Calculated properties

Q: What does r2SCAN give for CsAsI4 [Cmmm]?
A: The lattice constant a is 11.70 Å, the lattice constant b is 11.80 Å, the lattice constant c is 4.379 Å, the density is 3.932 g/cm³ and the mean distance to the nearest neighbour is 3.017 Å.

Task: estimate the PBEsol result for rutile nickel(II) fluoride (uniaxial strain ε = +1.6% along [110]).
Answer: lattice constant a 4.677 Å, lattice constant c 3.020 Å, density 4.863 g/cm³, mean distance to the nearest neighbour 1.992 Å, shortest distance from Ni to its first shell of neighbours 1.984 Å and longest distance from Ni to its first shell of neighbours 2.012 Å
As measured, unstrained NiF2 (P42/mnm) has a density of 4.72 g/cm³ (pycnometry in benzene). As measured, unstrained NiF2 (tetragonal, P42/mnm) has a = 4.651, c = 3.084 Å.

Q: What does PBE give for La2FeGa8 [P4/mmm]?
A: The lattice constant a is 4.387 Å and the lattice constant c is 11.65 Å.

Q: What does PBEsol give for LaMnGa2 [P4/mmm] ((001) in-plane biaxial strain of -2.4%)?
A: The lattice constant a is 3.203 Å, the lattice constant c is 7.224 Å, the density is 7.469 g/cm³, the mean distance to the nearest neighbour is 2.783 Å, the shortest distance from Mn to its first shell of neighbours is 2.651 Å and the longest distance from Mn to its first shell of neighbours is 2.651 Å.

Task: estimate the PBEsol result for Sn2SiGe3 [Imm2] ((001) in-plane biaxial strain of +1%).
Answer: lattice constant a 4.213 Å, lattice constant b 4.233 Å, lattice constant c 17.71 Å, density 5.084 g/cm³, mean distance to the nearest neighbour 2.531 Å and shortest distance from Ge to its first shell of neighbours 2.474 Å

Task: estimate the PBEsol result for Fe5Co4Ni [P4/mmm] ((001) in-plane biaxial strain of +0.5%).
Answer: lattice constant a 2.833 Å, lattice constant c 13.71 Å, density 8.656 g/cm³, mean distance to the nearest neighbour 2.424 Å, shortest distance from Co to its first shell of neighbours 2.413 Å and longest distance from Co to its first shell of neighbours 2.833 Å

Q: What does PBEsol give for tetragonal BaFe2As2 [I4/mmm] (+0.8% uniaxial strain along [001])?
A: The lattice constant a is 3.891 Å, the lattice constant c is 12.45 Å, the density is 7.027 g/cm³, the mean distance to the nearest neighbour is 2.500 Å, the shortest distance from Ba to its first shell of neighbours is 3.349 Å and the longest distance from Ba to its first shell of neighbours is 4.317 Å.
In experiments on unstrained BaFe2As2 (tetragonal ThCr2Si2-type, I4/mmm), a = 3.962, c = 13.017 Å (powder, 297 K, X-ray diffraction).

Q: What does PBEsol give for Hf6CoNi3Si6 [Cm] (-0.75% biaxial strain in the (001) plane)?
A: The lattice constant a is 9.708 Å, the lattice constant b is 3.773 Å, the lattice constant c is 12.83 Å, the density is 10.42 g/cm³, the mean distance to the nearest neighbour is 2.421 Å and the shortest distance from Si to its first shell of neighbours is 2.232 Å.